Al3Au (space group Pm-3m, cubic) by revPBE => density of states within about 0.2 eV of the Fermi energy 0.364 states/eV per atom, average vF 12.37 10⁵ m/s
HfVO4 (space group Cmmm, orthorhombic) by PW91 => density of states within about 0.2 eV of the Fermi energy 0.500 states/eV per atom, degree of spin polarisation around EF 99.99 %, maximum atom-resolved spin moment 0.909 Bohr magnetons
ordered Si0.5Ge0.5 (space group P63/mmc, hexagonal) by LDA => density of states within about 0.2 eV of the Fermi energy 0.356 states/eV per atom, average vF 11.16 10⁵ m/s, G_VRH 32.28 GPa, Hill Young's modulus EH 85.90 GPa, E − E(P-6m2) 319.8 meV atom⁻¹, νH 0.330
BaCaCu2O4 (space group Amm2, orthorhombic) by PBE => density of states within about 0.2 eV of the Fermi energy 0.191 states/eV per atom
CrFeB8 (space group P2/m, monoclinic), uniaxially strained by +3% along [100], zero transverse strain by PBE => density of states within about 0.2 eV of the Fermi energy 0.226 states/eV per atom
EuH2 (space group Fm-3m) by PBE+SOC (remark: doubtful) => density of states within about 0.2 eV of the Fermi energy 0.866 states/eV per atom
CaTaNb2O6 (space group Amm2, orthorhombic), -1.5% equibiaxial strain in (100) by PBEsol => density of states within about 0.2 eV of the Fermi energy 0.361 states/eV per atom, total energy per atom referenced to zero strain 7.475 meV atom⁻¹, mean in-plane stress (negative in compression) -5.673 GPa
AlYSc2O6 (space group P4/mmm, tetragonal) by PBEsol => density of states within about 0.2 eV of the Fermi energy 0.787 states/eV per atom
AgC6 (space group P6/mmm, hexagonal) by GFN1-xTB (tight binding) => density of states within about 0.2 eV of the Fermi energy 0.365 states/eV per atom
Ba2TiRuO6 (space group P4/mmm, tetragonal), -0.5% equibiaxial strain in (001) by TPSS => density of states within about 0.2 eV of the Fermi energy 0.318 states/eV per atom, degree of spin polarisation around EF 21.81 %
Hf2Zr2C3N (space group R3m, rhombohedral), uniaxial strain ε = +3% along [0001] by LDA (VWN) => density of states within about 0.2 eV of the Fermi energy 0.177 states/eV per atom
manganese monotelluride (space group P63/mmc, hexagonal) by PBEsol (remark: doubtful) => density of states within about 0.2 eV of the Fermi energy 0.402 states/eV per atom
CrNbCN (space group R3m, rhombohedral) by PBEsol => density of states within about 0.2 eV of the Fermi energy 0.408 states/eV per atom, average vF 3.415 10⁵ m/s, degree of spin polarisation around EF 9.61 %, maximum atom-resolved spin moment 1.933 Bohr magnetons, free-carrier plasma energy averaged over all directions 4.524 eV, bare in-plane plasma frequency ωp,ab 4.946 eV
La2FeTiO6 (space group P4/mmm) by PBE => density of states within about 0.2 eV of the Fermi energy 0.289 states/eV per atom, degree of spin polarisation around EF -65.44 %, maximum atom-resolved spin moment 3.004 Bohr magnetons
Cu3Au-type NaPb3 by WC+SOC (remark: doubtful: the k-mesh, or the interpolation on it, may be too coarse) => density of states within about 0.2 eV of the Fermi energy 0.530 states/eV per atom
BaSrAl7Ge (space group P4mm, tetragonal) by PBE+D3 => density of states within about 0.2 eV of the Fermi energy 0.338 states/eV per atom
rocksalt columbium carbide, using the NbN cell parameters by PBEsol => density of states within about 0.2 eV of the Fermi energy 0.340 states/eV per atom
NbMoS2Se2 (space group P-6m2), +1.5% biaxial strain in the (0001) plane by LDA => density of states within about 0.2 eV of the Fermi energy 0.513 states/eV per atom
Ga2Se2Te (space group R-3m) by rev-vdW-DF2 => density of states within about 0.2 eV of the Fermi energy 0.303 states/eV per atom
GaBC (space group P-6m2, hexagonal) by PBE => density of states within about 0.2 eV of the Fermi energy 0.270 states/eV per atom, average vF 7.370 10⁵ m/s
TiNbO4 (space group Cmmm, orthorhombic), strained +4.5% in shear between [001] and [010] by PBEsol => density of states within about 0.2 eV of the Fermi energy 0.569 states/eV per atom, total energy per atom referenced to zero strain 6.867 meV atom⁻¹, τ_shear 4.440 GPa
MnBi (space group P63/mmc), -0.75% biaxial strain in the (11-20) plane by revTPSS => density of states within about 0.2 eV of the Fermi energy 0.478 states/eV per atom, average vF 5.641 10⁵ m/s, degree of spin polarisation around EF 3.08 %, maximum atom-resolved spin moment 3.377 Bohr magnetons; vs measured: MnBi (P63/mmc): ordered moment 3.9 μB (for Mn, at 5 K, by neutron diffraction, on a single crystal)
Ag2BaSnS4 (space group C2/m) by PBEsol (remark: doubtful) => density of states within about 0.2 eV of the Fermi energy 0.325 states/eV per atom
Pt3Cu (space group Pmmm), -1.2% uniaxial strain along [001] by SCAN => density of states within about 0.2 eV of the Fermi energy 1.230 states/eV per atom, average vF 2.963 10⁵ m/s